Computed values

Calculations on Tl₈RuP₇O₁₆F₁₆ (Amm2, No. 38) with r2SCAN+rVV10 yield a volume of 16 Å³ per atom.
Calculations on Sc₄Hf₅Ge₈Se₂₄ (Cm, No. 8) with r2SCAN+D4 yield a volume of 25 Å³ per atom.
With r²SCAN, we obtain for Zr₄SiC₃ (P6₃/mmc, No. 194) a volume of 15 Å³ per atom.
Calculations on Rb2CaSiO4 (I-4) with HSE yield a volume of 18 Å³ per atom.
Calculations on Mg₂WMoN₄ (Pm, No. 6) with r²SCAN yield a volume of 10 Å³ per atom.
With r²SCAN, we obtain for Na₂Li₂Sr₂CaSi₂N₆ (Cm, No. 8) a volume of 13 Å³ per atom.
Calculations on Ba7Ru8O32 (P1) with r²SCAN yield a volume of 18 Å³ per atom.
With r2SCAN+rVV10, we obtain for InGa₂Sb₃ (Cc, No. 9) a volume of 30 Å³ per atom.
Calculations on cadmium aluminate (CdAl₂O₄) (Pnma, No. 62) with r²SCAN yield a volume of 9 Å³ per atom.
Calculations on LiZr2N3 (P-3m1) with r2SCANh yield a volume of 12 Å³ per atom.
Calculations on Zr₆RuSb₂ (I4/mmm, No. 139) with r²SCAN yield a volume of 23 Å³ per atom.
With HSEsol, we obtain for Mg15ZnGe16Sb31P (P1) a volume of 30 Å³ per atom.
With HSEsol, we obtain for Cs30CdGe32 (P2) a volume of 40 Å³ per atom.
Calculations on Y₂Sc₄WN₈ (Cm, No. 8) with r²SCAN yield a volume of 13 Å³ per atom.
With r2SCAN+rVV10, we obtain for Cs₃Mo₅RuSb₃Se₃ (Amm2, No. 38) a volume of 33 Å³ per atom.
With r²SCAN, we obtain for V3NiO (Cmcm) (no spin) a volume of 11 Å³ per atom.
With r²SCAN, we obtain for GdCu₈Mg₃AlSi₃Te₄Se₁₂ (Pm, No. 6) a volume of 23 Å³ per atom.
Calculations on BiNi2TaRe2O14 (P3) with r2SCAN+U+rVV10 yield a volume of 14 Å³ per atom.
With r²SCAN, we obtain for LuAuO₂ (P6₃/mmc, No. 194) a volume of 16 Å³ per atom.
With r²SCAN, we obtain for VAl₁₄ (P4₂/mnm, No. 136) a volume of 16 Å³ per atom.
Calculations on HfTa₂O₃(PO₄)₂F₂ (P2₁, No. 4) with r2SCAN+rVV10 yield a volume of 15 Å³ per atom.
Calculations on Cs₂TlVSe₄ (Fddd, No. 70) with r2SCAN+rVV10 yield a volume of 38 Å³ per atom.
In experiments on Mg2Mo3O8 (P63mc), the volume is 10.93 Å³/atom (293 K, diffraction). With r2SCAN+U+rVV10, we obtain for Mg₂Mo₃O₈ (P6₃mc, No. 186) a volume of 11 Å³ per atom.
With r2SCAN+rVV10, we obtain for PdPtS4 (P21/c) a volume of 20 Å³ per atom.